Rb5AuO2Te (P4/mmm, #123) by DFT (r2SCAN) => volume per atom 34.0 A^3/atom
Fe2Ni7 (P-31m) by DFT (PBEsol) => volume per atom 10.6 A^3/atom
Mg-Hf-Ir compound MgHf2Ir3 (P4/mmm, #123) by DFT (PBEsol) => volume per atom 16.4 A^3/atom
Cs3BAs2 (C2/c, #15) by PET-OMat-S (machine-learned potential) => volume per atom 41.2 A^3/atom
palladium bromide PdBr3 (C2/m, #12) by r2SCAN+D3(BJ)-ATM => volume per atom 26.7 A^3/atom
CdBr2 (R-3m) by rVV10 => volume per atom 29.4 A^3/atom
Zr-Zn compound Zr2Zn3 (Fdd2, #43) by DFT (r2SCAN) => volume per atom 17.7 A^3/atom
Cu4Zn2SiGeS4Te4 (Amm2) by DFT (r2SCAN) => volume per atom 22.3 A^3/atom
Mn3NiSe6 (R-3) by DFT (PBEsol) => volume per atom 17.6 A^3/atom
Ca2PdPtAu2Al4 (Amm2) by HSE12s+SOC => volume per atom 19.6 A^3/atom
Ni-Fe compound Ni3Fe (P4/nmm, #129) by PET-OMat-S (machine-learned potential) => volume per atom 11.0 A^3/atom; vs experiment: Ni3Fe (Pm-3m): volume = 11.14 Å³/atom (diffraction)
Fe-Ir compound Fe7Ir (I4/mmm, #139) by MACE-MPA-0 (machine-learned potential) => volume per atom 12.4 A^3/atom
potassium platinum antimonide K2PtSb2 (Cmcm, #63) by r2SCAN+rVV10 => volume per atom 32.0 A^3/atom
niobium palladium sulfide Nb2PdS4 (P-1, #2) by DFT (r2SCAN) => volume per atom 17.7 A^3/atom
W-Ru-Ga compound WRu2Ga (P4/mmm, #123) by DFT (PBEsol) => volume per atom 13.9 A^3/atom
Cu2O (Cmcm) by r2SCAN+D4 => volume per atom 12.8 A^3/atom; vs experiment: Cu2O (Pn-3m): volume = 12.96 Å³/atom (diffraction)
Th-Zn compound ThZn4 (I4/mmm, #139) by DFT (PBEsol) => volume per atom 18.0 A^3/atom; vs experiment: volume = 18.91 Å³/atom (diffraction)
copper zinc iodide Cu2ZnI4 (I-42m, #121) by r2SCAN+D3(BJ)-ATM => volume per atom 30.6 A^3/atom
La4AsPTe2 (Pmm2) by hybrid DFT (HSE06) => volume per atom 31.1 A^3/atom
cesium sodium magnesium oxide CsNaMgO2 (C2/c, #15) by hybrid DFT (HSE06) => volume per atom 16.9 A^3/atom
neptunium arsenide (NpAs) (Fm-3m, #225) by PET-OMat-S (machine-learned potential) => volume per atom 24.8 A^3/atom; vs experiment: volume = 24.67 Å³/atom (diffraction)
InGa5Bi6 (C2/m) by MACE-MPA-0 (machine-learned potential) => volume per atom 26.9 A^3/atom
rubidium calcium antimonide RbCaSb (P4/nmm, #129) by DFT (PBEsol) => volume per atom 39.7 A^3/atom
Ir-Rh-Ni compound IrRhNi2 (I-4m2, #119) by DFT (r2SCAN) => volume per atom 12.2 A^3/atom
P4Se3S3 (P2_1, #4) by HSE06+D3 => volume per atom 25.5 A^3/atom
Zr5ScSn2 (I4/mmm) by rMS-RPBEl => volume per atom 22.3 A^3/atom
vanadium rhodium arsenide VRhAs (Pnma, #62) by DFT (PBEsol) => volume per atom 14.0 A^3/atom
Cu2CaSiTe4 (Fmm2, #42) by PET-OMat-S (machine-learned potential) => volume per atom 30.1 A^3/atom
K2AcBiTe4 (P2/m) by BEEF-vdW => volume per atom 41.0 A^3/atom
lanthanum indium scandium oxide La3In3Sc2O12 (R3, #146) by hybrid DFT (HSE06) => volume per atom 14.6 A^3/atom
HfZr7C4N (R3m) by DFT (r2SCAN) => volume per atom 15.7 A^3/atom
Cs4CrSeS3 (Cm) by PET-OMat-S (machine-learned potential) => volume per atom 39.3 A^3/atom